Computed values

A (11-20)-oriented surface of ZrNbC2 (R-3m, rhombohedral) (t_film = 8.0 Å) was studied in PBE, where its work function equals 3.5 eV. Within RPBE+D3, neutral Au on the P site in Li2AuP (P-3m1, trigonal) ((0001) biaxial strain ε = +1.2% (indexed on the ordered crystal's axes), 72 atoms per cell) is found to have a density of states within about 0.4 eV of the Fermi level of 0.119 states/eV per atom. A sheet of tetradymite (Bi2Te2S) (R-3m) (2 layers) was studied in r2SCAN+D3(BJ), where its electron affinity equals 4.5 eV. A (010)-oriented surface of InGaN2 (Pmc21, orthorhombic) (t_film = 5.9 Å) was studied in PBE, where its calculated smallest direct gap equals 0.921 eV. Experimentally, In0.5Ga0.5N (alloy, wurtzite, P63mc) has a band gap of 1.75 eV (film, 295 K, optical absorption).